Computed values

crystal & symmetry & case & theory & remark & result & measured \\
\hline
MnCoNiZn & F-43m & - & r²SCAN & - & lightness (L*) 80; a* coordinate in CIELAB color space -4; CIELAB yellow-blue coordinate b* 12; C* value in CIELAB color space 13 & - \\
C$_{15}$H$_{16}$AlN$_3$O & P-1 & - & r2SCAN with spin–orbit coupling & - & magnitude of the valence-band spin splitting 0.00 meV; α (VB spin splitting) 0.00 eV Å; conduction band spin-splitting energy 0.00 meV; k-linear conduction-band spin-splitting coefficient 0.00 eV Å & - \\
Pd8As2P & C2/m & - & r²SCAN & - & cell volume per atom 15.1 Å^3/atom & - \\
Sr$_4$CaH$_{10}$ & R-3m & - & r²SCAN & - & cell volume per atom 16.0 Å^3/atom & - \\
C12H14CuN4O4 & P21 & - & r2SCAN+rVV10 shifted to the HSE06 gap & - & direct-transition absorption onset at α = 1 × 10⁴ cm⁻¹ 4.00 eV; calculated absorption threshold measured from the band-gap energy 0.08 eV; direct-transition absorption onset at α = 10 × 10⁴ cm⁻¹ 5.26 eV; absorption coefficient at 589 nm from direct transitions 0.00 per μm; ideal solar cell efficiency for a 0.5 μm thick absorber with direct absorption only 0.0 % & - \\
Na$_4$Pt$_3$O$_8$ & R-3m & - & r²SCAN & - & atomization energy per atom with SOC 4.00 eV/atom & - \\
K3LaU2Te6 & C2/m & - & r2SCAN+rVV10 & - & electron DOS effective mass 1.2 m₀; N$_c$ at room temperature 3.3e+19 cm⁻³; energy separation to the next conduction band of the same spin 0.00 eV; hole mass 41 m₀; DOS effective mass m*$_{DOS}$ (holes) 16 m₀; effective density of states in the valence band at room temperature 1.6e+21 cm⁻³ & - \\
Ba$_5$Ga$_2$Bi & I4/mcm & - & r²SCAN & - & calculated band gap with SOC 0.00 eV & - \\
La3IrAg & P-1 & 193Ir Mössbauer spectrum & r²SCAN & - & Ir isomer shift δ (vs. Ir metal) 3.03 mm/s & - \\
Nb$_2$Co$_{12}$P$_7$ & P-6 & - & r²SCAN & - & density of states at the Fermi level 0.37 per eV per atom & - \\
LaGe$_5$ & Immm & - & r²SCAN & - & plasma energy 6.13 eV; √⟨v_F²⟩ 8.44 ×10⁵ m/s; figure of merit ρ$_{0λ}$ 12.0 ×10⁻¹⁶ Ω m²; minimum plasma energy ħω_p 4.59 eV; maximum plasma energy ħω_p 6.78 eV; resistivity–mean free path product along the best axis 10.2 ×10⁻¹⁶ Ω m² & - \\
Sr$_2$Sb$_3$ & P2$_1$/c & - & r2SCAN+rVV10 shifted to the HSE06 gap & - & calculated absorption threshold measured from the band-gap energy 0.31 eV; direct-transition absorption onset at α = 10 × 10⁴ cm⁻¹ 0.88 eV; absorption coefficient at 589 nm from direct transitions 49 per μm; ideal solar cell efficiency for a 0.5 μm thick absorber with direct absorption only 10.7 % & - \\
V$_6$CrPt & Amm2 & - & r²SCAN & - & site-resolved magnetic moment (Cr) 1.49 μB & - \\
Ce(NH3)6(BH4)3 & P21212 & - & r2SCAN+rVV10 & - & average QTAIM charge of N -1.18 e; average QTAIM charge of H -0.01 e; average QTAIM charge of Ce 2.14 e; average QTAIM charge of B 1.77 e & - \\
NaSn$_2$F$_5$ & P4$_2$/nbc & - & r²SCAN & - & cell volume per atom 17.2 Å^3/atom & volume = 17.40 Å³/atom (diffraction) \\
C$_8$H$_{10}$N$_4$Se$_2$ & C2/c & - & r2SCAN+rVV10 & - & E(VB) − E(VB−1) 0.22 eV & - \\
CaGeSe$_2$ & Pmc2$_1$ & - & r²SCAN & - & electron DOS effective mass 0.41 m₀; N$_c$ at room temperature 6.5e+18 cm⁻³; CB1–CB2 separation 0.37 eV; hole mass 0.45 m₀; DOS effective mass m*$_{DOS}$ (holes) 0.70 m₀; effective density of states in the valence band at room temperature 1.5e+19 cm⁻³ & - \\
ZrCuGe & I4/mmm & - & r²SCAN & metallic, and in good metals electrons carry most of the heat & electronic thermal conductivity from the Wiedemann–Franz law at room temperature 55 W m-1 K-1; B/G ratio 1.64; longitudinal sound velocity 5.75 km s⁻¹; transverse elastic wave velocity v$_t$ 3.34 km s⁻¹; Debye sound velocity v$_D$ 3.70 km s⁻¹; Debye temperature T$_D$ 435 K; minimum lattice thermal conductivity κ$_{min}$ 1.1 W m-1 K-1 & - \\
Rb3CoO2 & Pnma & - & r²SCAN & - & cell volume per atom 24.4 Å^3/atom & volume = 24.55 Å³/atom (diffraction) \\
Na$_6$P$_4$O$_{10}$·4H$_2$O & P-1 & - & r²SCAN & - & formation energy from the elements -1.77 eV/atom & - \\
Ca$_2$W$_2$N$_5$ & C2/m & - & r²SCAN & - & cell volume per atom 14.5 Å^3/atom & - \\
Fr$_2$PbBr$_2$Cl$_2$ & I4/mmm & - & r2SCAN+rVV10 & - & formation energy from the elements -1.78 eV/atom & - \\
NaBi$_2$OsO$_6$ & R3 & - & r²SCAN & - & net magnetization 0.00 μ_B/atom & - \\
C$_{12}$H$_{20}$N$_6$O$_8$S$_2$Zn & C2/m & - & r2SCAN+rVV10 & - & V$_{zz}$(Zn) -2.75 ×10²¹ V/m²; zinc electric field gradient (EFG) asymmetry parameter 0.23; Zn quadrupolar coupling constant C$_Q$ (absolute value) 8.11 MHz; highest ν$_{NQR}$(Zn) 2.41 MHz; V$_{zz}$(S) 21.2 ×10²¹ V/m²; sulfur electric field gradient (EFG) asymmetry parameter 0.09 & - \\
CsPaGeO$_5$ & C2/c & - & HSE06 & - & calculated energy gap 5.02 eV & - \\
LaFeC$_2$ & P4$_1$ & - & r²SCAN & - & V$_{zz}$(La) 3.76 ×10²¹ V/m²; lanthanum electric field gradient (EFG) asymmetry parameter 0.87; La quadrupolar coupling constant C$_Q$ (absolute value) 18.7 MHz; highest ν$_{NQR}$(La) 3.69 MHz; V$_{zz}$(Fe) 8.75 ×10²¹ V/m²; iron electric field gradient (EFG) asymmetry parameter 0.73 & - \\
Fe$_2$Pd$_2$Pt$_5$ & C2/m & - & r²SCAN & - & calculated band gap with SOC 0.00 eV & - \\
CaFeF$_5$ & C2/c & - & HSE06 & - & largest sphere-integrated Fe moment magnitude 4.09 μB; largest sphere-integrated F moment magnitude 0.11 μB & - \\
Ca$_2$YWO$_6$ & P2$_1$/c & - & r2SCAN+U & - & normalized volume derivative of the magnetic moment, (V/M)(dM/dV) 0.50; bulk modulus 149 GPa & - \\
YInSe2 & R-3m & - & r2SCAN+rVV10 & - & incompressibility 43 GPa & - \\
ErPdSn & Pnma & Mössbauer signal from 119Sn nuclei & r²SCAN & - & isomer shift (IS) at the Sn site relative to CaSnO$_3$ or SnO$_2$ 1.64 mm/s; quadrupolar splitting for Sn -0.99 mm/s; V$_{zz}$(Sn) 12.0 ×10²¹ V/m²; tin electric field gradient (EFG) asymmetry parameter 0.02 & - \\
Mn$_4$ZnGeN$_2$ & P-6m2 & - & r²SCAN & - & 3d-projected local density of states at the Fermi level per eV per manganese atom 0.53; 3d-projected local density of states at the Fermi level per eV per zinc atom 0.008; 4s-projected local density of states at the Fermi level per eV per germanium atom 0.053; 4p-projected local density of states at the Fermi level per eV per germanium atom 0.25; 2p-projected local density of states at the Fermi level per eV per nitrogen atom 0.21 & - \\